Computed values

[DFT (PBEsol)] monoclinic PbSrBa2F4Cl2I2 (Pm): theoretical density = 5.502 g/cm³, mean NN distance = 2.758 Å, unit cell dimension a = 8.100 Å, lattice parameter b = 4.249 Å, cell length c = 8.507 Å, cell angle beta (conventional cell) = 90.12 deg
[DFT (PBEsol)] RbMg2AsSe (I-4m2), neutral Rb interstitial, under -1% of biaxial strain in the (001) plane (on the ordered crystal's own axes), 25-atom cell: largest host-atom relaxation distance = 1.432 Å
[DFT (PBEsol)] α-quartz silica(0001) slab (P3121), 7.3 Å thick: ionization potential (IP) = 8.50 eV [lab value: SiO2 (amorphous): ionisation energy = 9.4 eV]
[PBE+D3] tetragonal ZnP2 (zinc diphosphide) (I4122): calculated VBM–CBM gap = 0.80 eV [lab value: ZnP2 (black modification (type 2)): band gap = 1.6 eV (single crystal, 2 K, from C exciton series, E parallel to c)]
[revPBE+D3(BJ)] In3GaSe2S2 (P3m1), neutral In interstitial, 32-atom cell, from the pure elements (remark: doubtful: it includes the strain energy of another functional's geometry): E_f = 1.46 eV
[DFT (PBE)] monoclinic Al9Ir2 (P21/c): electronic DOS in a window of about ±0.4 eV centered on the Fermi energy = 0.225 states/eV per atom
[MACE-MPA-0 (machine-learned potential)] SnC2Si5 (Cm): cell volume per atom = 15.7 Å^3/atom
[DFT-LDA] AlCu (P-6m2), (11-20) surface, 6.9 Å film: electronic DOS in a window of about ±0.2 eV centered on the Fermi energy = 0.344 states/eV per atom
[MACE-MPA-0 (machine-learned potential)] cubic Si3GeC4 (Pm-3m): bulk modulus B_0 = 177 GPa
[DFT (PBE)] monoclinic InSc5N6 (P2/m), neutral In-on-Sc antisite (site 3 of 3), 24-atom supercell: calculated largest spacing between adjacent energy levels near the Fermi level = 0.953 eV, calculated energy gap between occupied and unoccupied states = 0.953 eV
[DFT-LDA] trigonal Zn5HgSe2Te4 (P3m1), P-on-Se substitution (next to 3 Hg and 1 Zn), 1 of 6 replaced: calculated largest spacing between adjacent energy levels near the Fermi level = 0.433 eV, calculated energy gap between occupied and unoccupied states = 0.000 eV
[r2SCAN+rVV10] rhombohedral HfSnO3 (R-3), nanosheet, layer count 1: heat of formation = -2.81 eV per atom
[r2SCAN meta-GGA] A15 niobium-tin (remark: doubtful: it includes the strain energy of another functional's geometry): heat of formation = -0.23 eV per atom [lab value: NbSn0.3333 (alloy, Pm-3n): formation enthalpy = -21.59 kJ/mol (298 K, Knudsen effusion mass spectrometry at high temperature)]
[DFT (PBEsol)] monoclinic AlGaInN3(010) slab (Cm), 14.7 Å thick: ionization potential (IP) = 5.30 eV
[rev-vdW-DF2] monoclinic Hf3S4Se2 (C2/m), nanosheet, layer count 1: calculated smallest direct gap = 1.053 eV
[DFT (PBE)] orthorhombic Al2InN3 (Cmc21), Cd-on-In substitution, 1 of 6 replaced: unit cell dimension a = 9.872 Å, lattice parameter b = 5.670 Å, cell length c = 5.232 Å, average distance from the impurity site to the 4 nearest atoms = 2.283 Å, change in average atomic volume = 0.366 %
[DFT-LDA] AsSbSeTe2 (R3m), sheet, 3 layers: ionization potential (IP) = 4.98 eV
[PBE+D3] wurtzite AlN (P63mc), (11-20) surface, 4.7 Å film (remark: doubtful: it includes the strain energy of another functional's geometry): surface energy σ = 2.80 J m⁻²
[revTPSS] monoclinic Al3In2Sb2As3 (Cm): calculated energy gap between occupied and unoccupied states = 0.000 eV
[r2SCAN+rVV10] Sn2BiNbO6 (R3): calculated VBM–CBM gap = 2.02 eV
[DFT (PBEsol)] SiGe (R-3m): cell volume per atom = 21.3 Å^3/atom
[DFT (PBE)] tetragonal Al8As3PSb4 (I-4m2): cell volume per atom = 26.5 Å^3/atom
[DFT (PBE)] trigonal AlGaSb2 (P3m1), neutral Ga-on-Sb antisite (site 6 of 6), 36-atom supercell: calculated energy gap between occupied and unoccupied states = 0.000 eV
[DFT (PBEsol)] orthorhombic GaLiSSe(100) slab (Pmn21), 9.7 Å thick: surface energy σ = 0.32 J m⁻²
[PBE+D3(BJ)] rhombohedral Al2NP(11-20) slab (R-3m), 9.4 Å thick: calculated VBM–CBM gap = 0.00 eV
[r2SCAN meta-GGA] monoclinic Cd2PbSeTe2 (Cm): hole effective mass m_h* harmonically averaged over directions = 0.541 m_e
[r2SCAN meta-GGA] MoN (P63/mmc), Nb substituting for Mo (site 2 of 2), 1 in 16 (remark: doubtful: it includes the strain energy of another functional's geometry): ΔE_sub = -1.57 eV
[DFT (PBE)] rock-salt InN (Fm-3m), (001) surface, 11.6 Å film (remark: doubtful): electronic DOS in a window of about ±0.2 eV centered on the Fermi energy = 0.066 states/eV per atom
[DFT (PBE)] Mo2NbTaS8, nanosheet: mean NN distance = 2.434 Å, thickness excluding van der Waals radii = 3.124 Å, unit cell dimension a = 6.558 Å, lattice parameter b = 11.36 Å, mean interatomic distance between niobium and its 6 nearest neighbouring atoms = 2.465 Å, mean interatomic distance between tantalum and its 6 nearest neighbouring atoms = 2.461 Å
[r2SCAN+rVV10] monoclinic ZnMnCl4 (C2/m), nanosheet, layer count 1: maximum site-projected spin moment = 4.461 μ_B
[MACE-MPA-0+D3(BJ) (machine-learned potential)] monoclinic BiSbSeTe2 (C2/m): heat of formation = -0.27 eV per atom
[DFT (PBE)] Ga-jadeite (GaNaSi2O6): unit cell dimension a = 9.727 Å, lattice parameter b = 8.831 Å, cell length c = 5.347 Å, cell angle beta (conventional cell) = 108.0 deg [lab value: a = 9.555, b = 8.701, c = 5.269 Å (single crystal, 295 K, single-crystal X-ray diffraction, on the paper's own axes)]